First-principles data

Compound, Space group, lab value, Method, Result
Na2Be4(B2O5)(BO3)2, P1, -, HSE06+D3, lattice constant a 8.786 Å; lattice constant b 12.608 Å; lattice constant c 15.134 Å; cell angle α 89.99 degrees; cell angle β 89.99 degrees; cell angle γ 69.51 degrees
KH3Se2O6, Pbcn, -, RPBE, lattice constant a 17.577 Å; lattice constant b 6.917 Å; lattice constant c 6.907 Å
rock-salt NbC, Fm-3m, "a = 4.469 Å (NaCl type, 293 K)", vdW-DF2, lattice constant a 4.569 Å
Cs2Hg6S7, P42nm, "a = 13.958, c = 4.159 Å (tetragonal)", MS2, lattice constant a 14.103 Å; lattice constant c 4.211 Å
NbF5, #12, "a = 9.627, b = 14.456, c = 5.128 Å (293 K, powder XRD, on the paper's own axes)", r²SCAN-L, lattice constant a 9.606 Å; lattice constant b 14.479 Å; lattice constant c 5.041 Å; cell angle β 97.56 degrees
L12 ScAl3, -, a = 4.104 Å (cubic), r²SCAN+D4, lattice constant a 4.072 Å
MnAl2O4 spinel, Fd-3m, "a = 8.258 Å (galaxite, spinel, 298 K, X-ray diffraction)", rev-vdW-DF2, lattice constant a 8.231 Å
Sr3Ga3TaSi2O14, P321, "a = 8.293, c = 5.078 Å (diffraction)", PBE, lattice constant a 8.407 Å; lattice constant c 5.125 Å